Task: estimate the r2SCAN+U result for Ru2VO4F2 (Pmn21).
Answer: V/N 11.0 Å³ per atom

Q: What does r2SCAN+U give for NiMnCr2O6 (R3)?
A: The V/N is 9.6 Å³ per atom.

Q: What does DFT (r2SCAN) give for MgHfIrAl (F-43m)?
A: The V/N is 16.2 Å³ per atom.

Task: estimate the DFT (r2SCAN) result for calcite-type indium borate.
Answer: V/N 10.5 Å³ per atom
In experiments on InBO3 (R-3c), the volume is 10.36 Å³/atom (296 K, diffraction).

Q: What does r2SCAN+rVV10 give for UTl2O6 (P321)?
A: The V/N is 14.4 Å³ per atom.

Task: estimate the DFT (r2SCAN) result for Ga3CrNb6N2 (R32).
Answer: V/N 14.3 Å³ per atom

Task: estimate the DFT (r2SCAN) result for Zn4BaO5 (I-4).
Answer: V/N 13.6 Å³ per atom

Q: What does DFT (r2SCAN) give for ZrTiCr2Ge2 (Pmc21)?
A: The V/N is 16.3 Å³ per atom.

Task: estimate the r2SCAN+rVV10 result for InScN (P4/nmm).
Answer: V/N 16.6 Å³ per atom

Q: What does DFT (r2SCAN) give for orthorhombic FeGaO3 (Pna21)?
A: The V/N is 10.4 Å³ per atom.

Task: estimate the DFT (r2SCAN) result for CuMoSi2 (C2/m).
Answer: V/N 12.9 Å³ per atom

Task: estimate the r2SCAN+U result for vanadium sesquioxide (Pbca).
Answer: V/N 10.0 Å³ per atom
In experiments on V2O3 (R-3c), the volume is 9.88 Å³/atom (diffraction).

Task: estimate the DFT (r2SCAN) result for Ni24Fe3Ge4Sb (Pm-3m).
Answer: V/N 11.2 Å³ per atom

Task: estimate the r2SCAN+rVV10 result for Cu2AsF (P63/mmc).
Answer: V/N 13.3 Å³ per atom

Task: estimate the DFT (r2SCAN) result for MgBa3Te4 (P63/mmc).
Answer: V/N 38.8 Å³ per atom

Task: estimate the DFT (r2SCAN) result for TaNbSi2N6 (C2/c).
Answer: V/N 10.7 Å³ per atom

Task: estimate the DFT (r2SCAN) result for Ag2Mo3Si5 (P4/nmm).
Answer: V/N 14.5 Å³ per atom

Q: What does r2SCAN+U give for Ti3SiO6 (P-1)?
A: The V/N is 10.9 Å³ per atom.

Task: estimate the DFT (r2SCAN) result for TcTe3O8 (Ia-3).
Answer: V/N 14.3 Å³ per atom

Task: estimate the r2SCAN+rVV10 result for MnGeSi2N5 (Cm).
Answer: V/N 9.8 Å³ per atom

Task: estimate the r2SCAN+U result for MoFeMn2O6 (P1).
Answer: V/N 11.0 Å³ per atom

Task: estimate the DFT (r2SCAN) result for indium monoselenide (I4/mmm).
Answer: V/N 25.0 Å³ per atom

Q: What does DFT (r2SCAN) give for TaLaBa2O6 (P21/c)?
A: The V/N is 16.2 Å³ per atom.

Q: What does DFT (r2SCAN) give for AlSr2S3 (Pmc21)?
A: The V/N is 26.1 Å³ per atom.

Task: estimate the DFT (r2SCAN) result for Ni5B3 (Amm2).
Answer: V/N 8.5 Å³ per atom

Q: What does r2SCAN+rVV10 give for BiGeNbSe6 (P-1)?
A: The V/N is 26.5 Å³ per atom.

Task: estimate the DFT (r2SCAN) result for NiBa2As2 (Cmcm).
Answer: V/N 27.2 Å³ per atom

Q: What does DFT (r2SCAN) give for TaYN (R-3m)?
A: The V/N is 16.4 Å³ per atom.

Task: estimate the r2SCAN+rVV10 result for ScFeSe3 (Ibam).
Answer: V/N 23.6 Å³ per atom

Q: What does DFT (r2SCAN) give for VCrGe2 (Fm-3m)?
A: The V/N is 15.3 Å³ per atom.

Task: estimate the DFT (r2SCAN) result for Au3KGeS4 (Pbca).
Answer: V/N 25.8 Å³ per atom

Q: What does DFT (r2SCAN) give for OsSr2C2 (P-3m1)?
A: The V/N is 21.3 Å³ per atom.